{"formula": "NaAgCoO₂", "sg": "C2/m, No. 12", "xc": "PBE+U", "magnetic moment [μB/atom]": 0.00}
{"formula": "FeCo₂Mn", "sg": "Pmmm, No. 47", "xc": "PBEsol", "magnetic moment [μB/atom]": 0.65}
{"formula": "FeCoPtNi", "sg": "Pmmm", "experiment": "FeCoPtNi (alloy, Fm-3m): saturation moment per atom 1.452 μB (50 K, isothermal magnetization)", "xc": "LDA", "magnetic moment [μB/atom]": 1.34}
{"formula": "ordered CoGe₀.₅Si₀.₅", "sg": "Pmma, No. 51", "case": "at the lattice parameters of Pt₂GeSi", "xc": "PBE", "magnetic moment [μB/atom]": 0.38}
{"formula": "MgCr2O4", "sg": "Fd-3m", "xc": "PBE+U", "remark": "not the ground state", "magnetic moment [μB/atom]": 0.86}
{"formula": "HfCo₅NiGe₆", "sg": "Cmm2, No. 35", "case": "at 15 GPa", "xc": "WC", "magnetic moment [μB/atom]": 0.02}
{"formula": "PbV2SnO6", "sg": "Fm-3m", "xc": "r2SCAN", "magnetic moment [μB/atom]": 0.20}
{"formula": "Ba₃Ru₂SnO₉", "sg": "Cmmm, No. 65", "xc": "HSEsol", "magnetic moment [μB/atom]": 0.27}
{"formula": "MnZnPBr", "sg": "R3m", "xc": "r2SCAN+rVV10", "magnetic moment [μB/atom]": 1.25}
{"formula": "Rb₂Mn₆O₇", "sg": "P4₂/mnm, No. 136", "xc": "PBE+U", "magnetic moment [μB/atom]": 0.00}
{"formula": "NiPS₃", "sg": "C2/m, No. 12", "xc": "PBE+D3(BJ)", "magnetic moment [μB/atom]": 0.00}
{"formula": "Pt7Ni", "sg": "P2/m", "xc": "PBEsol", "magnetic moment [μB/atom]": 0.19}
{"formula": "VW2NbS8", "sg": "Pmm2", "case": "-1.6% biaxial strain in the (010) plane", "xc": "r2SCAN+D3(BJ)-ATM", "magnetic moment [μB/atom]": 0.15}
{"formula": "ZrCrN₂", "sg": "P-3m1, No. 164", "case": "at the lattice parameters of ZrMoN₂", "xc": "PBE", "magnetic moment [μB/atom]": 0.57}
{"formula": "LiAgNi₂O₄", "sg": "P2/m, No. 10", "xc": "SCAN", "magnetic moment [μB/atom]": 0.25}
{"formula": "Mg₂TiMnO₆", "sg": "P4/mmm, No. 123", "xc": "AM05", "remark": "not the ground state", "magnetic moment [μB/atom]": 0.30}
{"formula": "Mn2CuTa2O8", "sg": "P-1", "xc": "r2SCAN", "magnetic moment [μB/atom]": 0.00}
{"formula": "Mn2SbCl", "sg": "P3m1", "xc": "AM05", "remark": "doubtful: the cell's symmetry or starting geometry may have kept it from a lower structure", "magnetic moment [μB/atom]": 2.38}
{"formula": "NiAl", "sg": "P-6m2", "case": "on the lattice of AgAl", "xc": "PBE", "magnetic moment [μB/atom]": 0.00}
{"formula": "Li₃Mn₂Ni₂O₈", "sg": "P-1, No. 2", "xc": "r2SCAN", "magnetic moment [μB/atom]": 0.60}
{"formula": "CoNi₂Fe₂", "sg": "I4/mmm, No. 139", "xc": "revPBE", "magnetic moment [μB/atom]": 1.70}
{"formula": "Ni", "sg": "Fm-3m", "case": "+1.6% biaxial strain in the (111) plane", "experiment": "unstrained Ni (fcc, Fm-3m): saturation moment per atom 0.6 μB", "xc": "PBEsol", "magnetic moment [μB/atom]": 0.64}
{"formula": "PrHg2", "sg": "P6/mmm", "case": "+3.6% shear strain between [1-100] and [0001]", "xc": "PBE", "remark": "not the ground state", "magnetic moment [μB/atom]": 0.90}
{"formula": "Fe₃CoMnNi", "sg": "P4mm, No. 99", "xc": "optB88-vdW", "remark": "doubtful", "magnetic moment [μB/atom]": 0.86}
{"formula": "Na₂CoPbO₄", "sg": "C2/m, No. 12", "xc": "PBEsol", "magnetic moment [μB/atom]": 0.38}
{"formula": "melilite-type Eu₂MnSi₂O₇", "experiment": "saturation moment per atom 0.75 μB (powder, M(H) up to 9 T at 1.8 K)", "xc": "PBE+U", "magnetic moment [μB/atom]": 0.75}
{"formula": "HfCrCN", "sg": "R3m, No. 160", "case": "at the lattice parameters of HfWCN", "xc": "PBE", "magnetic moment [μB/atom]": 0.64}
{"formula": "MgCo₃Cr₈O₁₆", "sg": "P-4m2, No. 115", "xc": "r2SCAN", "magnetic moment [μB/atom]": 0.54}
{"formula": "SrCaCo2O4", "sg": "I4/mmm", "case": "+1.5% biaxial strain in the (110) plane", "xc": "RPBE", "magnetic moment [μB/atom]": 0.51}
{"formula": "FeCoPt", "sg": "P3m1", "xc": "rSCAN", "magnetic moment [μB/atom]": 1.70}
{"formula": "AuCrS2", "sg": "R-3m", "xc": "PBEsol", "magnetic moment [μB/atom]": 0.00}
{"formula": "L12 VPd₃", "xc": "AM05", "remark": "not the ground state", "magnetic moment [μB/atom]": 0.32}